## WSeTe, 2D form, under an in-plane biaxial strain of +2.4%
HSE06@PBE results
electron affinity (EA): 3.51 eV

## PbSnS3 in R3m
rev-vdW-DF2 results
crystal density: 5.716 g/cm3
mean NN distance: 2.656 Å
unit-cell parameter a: 3.827 Å
length of lattice vector c: 29.00 Å
average distance from the S site to its first coordination shell: 2.860 Å
observed: PbSnS3 (orthorhombic, Pnma): density = 6.01 g/cm³ (calculated from X-ray cell)

## Cs3LuCl3Br3 in R3m, at 0.5 GPa
GGA-PBEsol results
mean atomic volume: 40.0 Å³ per atom

## WMo2 in P-3m1, +3.6% biaxial strain in the (0001) plane
r²SCAN results
near-Fermi-level density of states (DOS, window half-width ≈ 0.2 eV): 0.533 states/eV per atom
Fermi velocity averaged over the Fermi surface: 7.271 10⁵ m/s
E_strain: 57.71 meV/atom
mean in-plane stress σ_∥ (positive = tensile): 15.51 GPa

## Cd6SSe3Te2 in C2/m
r²SCAN results
formation energy from the elements: -0.55 eV per atom

## MgCdCo4O6 in Cm
GGA-PBEsol results
remark: not the ground state
mean atomic volume: 11.9 Å³ per atom

## MoCoSi in P-62m
MACE-MPA-0 (machine-learned potential) results
G_H: 108.7 GPa
aggregate Young's modulus Y (VRH): 286.4 GPa
elastic tensor component C11: 372.8 GPa
elastic tensor component C12: 159.2 GPa
elastic tensor component C13: 238.4 GPa
elastic tensor component C33: 349.9 GPa

## Ti3CN2 in P-3m1, (11-20)-plane biaxial strain: +1.5%, cell clamped out of plane
LDA results
remark: doubtful: the k-mesh, or the interpolation on it, may be too coarse
near-Fermi-level density of states (DOS, window half-width ≈ 0.2 eV): 0.403 states/eV per atom

## ScAlN2 in P-6m2
r²SCAN results
formation energy from the elements: -1.61 eV per atom

## SnSiO4 in C2/m, +2% biaxial strain in the (100) plane
GGA-PBEsol results
remark: doubtful
direction-averaged hole mass m_h (harmonic mean): 3.185 m_0

## ordered Ba0.5Sr0.5ZrO3 in Pmm2
SevenNet-0 (machine-learned potential) results
formation energy from the elements: -3.25 eV per atom

## ScNb2Ni2O9 in Cmc2_1
r²SCAN results
total magnetic moment per atom: 0.21 Bohr magnetons per atom

## TiMoRu2N2 in P4mm
LDA results
unit-cell parameter a: 2.950 Å
length of lattice vector c: 7.909 Å
crystal density: 9.021 g/cm3
mean NN distance: 1.989 Å

## HfZr2N3 in C2/m
r²SCAN results
mean atomic volume: 11.9 Å³ per atom

## TiMn5Sn2 in Amm2, biaxially strained by -1.5% in the (100) plane
GGA-PBE results
remark: doubtful
near-Fermi-level density of states (DOS, window half-width ≈ 0.2 eV): 0.746 states/eV per atom
spin polarization P close to the Fermi level: -11.24 %
maximum site-projected spin moment: 2.216 μ_B
E_strain: 5.672 meV/atom
mean in-plane stress σ_∥ (positive = tensile): -4.126 GPa

## Mo2Ru3 in R-3m, biaxially strained by -1% in the (10-10) plane
SevenNet-0 (machine-learned potential) results
E_strain: -0.011 meV/atom
mean in-plane stress σ_∥ (positive = tensile): -1.698 GPa

## ordered Mg0.5Zn0.5SnO3 in R3
rigid-ion Morse (force field) results
G_H: 64.34 GPa
aggregate Young's modulus Y (VRH): 168.8 GPa
elastic tensor component C11: 288.3 GPa
elastic tensor component C12: 115.1 GPa
elastic tensor component C13: 81.45 GPa
elastic tensor component C33: 228.0 GPa

## scandium tantalate (ScTaO4) in P-4m2, in the unit cell of YTaO4
PBE0 results
calculated energy band gap: 4.83 eV

## BaSrHf2O6 in Amm2
GGA-PBE results
direction-averaged hole mass m_h (harmonic mean): 0.899 m_0

## In2GaSe2S2 in P3m1
PBE+D3(BJ) results
near-Fermi-level density of states (DOS, window half-width ≈ 0.2 eV): 0.441 states/eV per atom

## CuCoMnO4 in Cmcm
PBE+U results
maximum site-projected spin moment: 3.690 μ_B

## Rb2Nb4Cr2O13 in C2/m
PBE+U results
maximum site-projected spin moment: 3.710 μ_B

## KLaZr2O6 in Amm2
r²SCAN results
calculated energy band gap: 3.86 eV

## copper(II) selenide (CuSe) in Cmcm, +2.25% strain along the [001] axis, no transverse cell relaxation
PET-MAD-S 1.6 (machine-learned potential) results
E_strain: 3.266 meV/atom
applied uniaxial stress (σ > 0 for tension): 2.288 GPa

## rock-salt lead telluride in Fm-3m, biaxially strained by -0.5% in the (001) plane
PET-OMat-S (machine-learned potential) results
mean atomic volume: 35.2 Å³ per atom
observed: unstrained PbTe (Fm-3m): volume = 33.61 Å³/atom (298 K, diffraction)

## Fe4PtNi3 in P4/mmm
PET-OMat-S (machine-learned potential) results
mean atomic volume: 11.9 Å³ per atom

## zirconium silicon sulfide (ZrSiS) in P4/nmm, biaxially strained by +0.5% in the (001) plane
LDA results
E_strain: 0.675 meV/atom
mean in-plane stress σ_∥ (positive = tensile): 1.458 GPa

## SiSSe in P3m1
rev-vdW-DF2 results
bulk modulus B_0: 43 GPa

## ruthenium nitride (RuN) in P-62m, in the unit cell of TaN
GGA-PBEsol results
mean NN distance: 1.997 Å
average distance from the Ru site to its first coordination shell: 2.136 Å

## ordered Ge0.5Sn0.25Si0.25O2 in Immm
PBEsol+D3 results
remark: doubtful: it includes the strain energy of another functional's geometry
formation energy from the elements: -1.92 eV per atom

## YNi2B2 in C2/c
GGA-PBE results
total magnetic moment per atom: 0.00 Bohr magnetons per atom

## CdCuO2 in Pmc2_1
GGA-PBEsol results
maximum site-projected spin moment: 0.554 μ_B